Calculations on atokite (Pd3Sn) ((111)-plane biaxial strain: -3%) with DFT (LDA) yield a volume of 15 Å^3/atom. As measured, unstrained Pd3Sn (Pm-3m) has a volume of 15.71 Å³/atom (diffraction).
Calculations on tetragonal Np2Se5 in P42/nmc with HISS (remark: doubtful: the k-mesh, or the interpolation on it, may be too coarse) yield a magnetic moment per atom of 1.1 μB/atom.
Calculations on cubic V3GaC in Pm-3m (cell parameters taken from Ti3GaC) with PBEsol+DMFT yield a calculated energy band gap of 0.0 eV.
Calculations on Sc5RhPd4 in P4/mmm with optB86b-vdW yield a N(E) within ~0.2 eV of E_F of 0.645 states/eV per atom.
Calculations on monoclinic CdHgS2 in P21/m with DFT-HSE06 yield an electron band mass of 0.20 m_0.
With GW (G0W0 from r2SCAN), we obtain for monoclinic SbSe2 in C2/m ((001)-plane biaxial strain: +1%) a calculated energy band gap of 1.2 eV.
With MACE-MPA-0 (machine-learned potential), we obtain for tetragonal Sr2Pd4As3Pb in P-4m2 ((110)-plane biaxial strain: -2.25%) a total energy per atom referenced to zero strain of 6.176 meV per atom and a mean in-plane stress σ_∥ (positive = tensile) of -2.022 GPa.
Calculations on tetragonal TiRu4Al3 in P4/mmm with mBEEF yield a N(E) within ~0.2 eV of E_F of 0.701 states/eV per atom.
Calculations on tetragonal Fe3CoMnNi in P4mm ((001)-plane biaxial strain: +1.6%, cell clamped out of plane) with DFT-PBEsol yield a magnetic moment per atom of 1.9 μB/atom.
With DFT-HSE06, we obtain for tetragonal Ta2Si (ditantalum silicide) in I4/mcm a volume of 16 Å^3/atom.
Calculations on orthorhombic Mg2InSbN4 in Pmn21 with vdW-DF-cx yield a calculated energy band gap of 1.2 eV.
Calculations on orthorhombic Al3N2Sb in Immm with DFT-r2SCAN yield an E_f of -0.3 eV per atom.
With DFT-PBEsol, we obtain for CaPt3B in P4mm (remark: without LO-TO splitting) a highest-frequency Γ mode without LO–TO splitting of 620 cm⁻¹.
Calculations on a freestanding sheet of ScGeBiTe4 with evGW0@r2SCAN (remark: doubtful: the step to a band edge, which was taken from another method's bands, may not hold here) yield a calculated smallest valence-to-conduction band gap at the same k-point of 1.547 eV.
Calculations on monoclinic Cd4In2AsPN8 in Pm with PET-OMat-S (machine-learned potential) yield a K_0 of 124 GPa.
With DFT-PBEsol, we obtain for orthorhombic WMn2B4 in Immm a maximum first-shell W–neighbour separation r_max of 2.439 Å.
Calculations on monoclinic Ta2MoGe2Si4 in C2 with DFT-PBEsol yield an E_f of -0.4 eV per atom.
With PET-MAD-S 1.6 (machine-learned potential), we obtain for monoclinic Li2Se2AsPS2 in Pm an E_f of -0.7 eV per atom.
With SevenNet-l3i5 (machine-learned potential), we obtain for hexagonal UNi6Ge6 in P6/mmm a K_0 of 136 GPa.
Calculations on cubic TiAg3 in Fm-3m with DFT-r2SCAN yield a N(E) within ~0.2 eV of E_F of 0.919 states/eV per atom and a mean Fermi speed of 3.142 10⁵ m/s.
With r2SCAN+D3(BJ), we obtain for rhombohedral As8Te3 in R-3m ((0001)-plane biaxial strain: -4.5%) a unit-cell edge length a of 3.708 Å, a unit-cell edge length c of 65.83 Å, a volumetric mass density of 6.243 g cm⁻³, an avg. NN distance r_NN of 2.632 Å, a minimum first-shell coordination distance d_min of Te of 2.748 Å and a maximum first-shell Te–neighbour separation r_max of 2.916 Å.
With DFT-PBEsol, we obtain for rhombohedral Rh3Pt2 in R-3m a N(E) within ~0.2 eV of E_F of 1.455 states/eV per atom.
Calculations on tetragonal Zr2W3TiC6 in P4mm with BLYP (remark: doubtful: it includes the strain energy of another functional's geometry) yield an E_f of -0.4 eV per atom.
Calculations on orthorhombic PtCo3Al in Imm2 with DFT-PBEsol (remark: without LO-TO splitting) yield a highest-frequency Γ mode without LO–TO splitting of 318 cm⁻¹.
Calculations on tetragonal Au3Cd in I4/mmm (cell parameters taken from Au3In) with BEEF-vdW yield a N(E) within ~0.2 eV of E_F of 0.300 states/eV per atom and a mean Fermi speed of 13.44 10⁵ m/s.
With DFT (LDA), we obtain for NbZrN2 in P-6m2 (on the lattice of HfZrN2) (remark: doubtful) a mean Fermi speed of 4.007 10⁵ m/s.
With vdW-DF3-opt2, we obtain for trigonal Ge3SeTe2 in P3m1 an E_f of -0.2 eV per atom.
Calculations on SrMnGa in P4/nmm with DFT-r2SCAN yield a magnetic moment per atom of 1.3 μB/atom.
With DFT-PBEsol, we obtain for orthorhombic MoRh2Pt in Pmm2 ([010] axis strained uniaxially by +1.5%) a N(E) within ~0.2 eV of E_F of 1.059 states/eV per atom, a mean Fermi speed of 3.586 10⁵ m/s, a total energy per atom referenced to zero strain of 3.861 meV per atom and a uniaxial normal stress (compression negative) of 5.731 GPa.
With GAM, we obtain for stannite-type CZGeSe ([110] axis strained uniaxially by +1%) a total energy per atom referenced to zero strain of 0.410 meV per atom and a uniaxial normal stress (compression negative) of 0.635 GPa.
With optB88-vdW, we obtain for orthorhombic K2MgI4 in Cmmm an electron band mass of 0.37 m_0.
Calculations on C5H3I2N in Fmm2 with rVV10 yield an electron band mass of 0.85 m_0.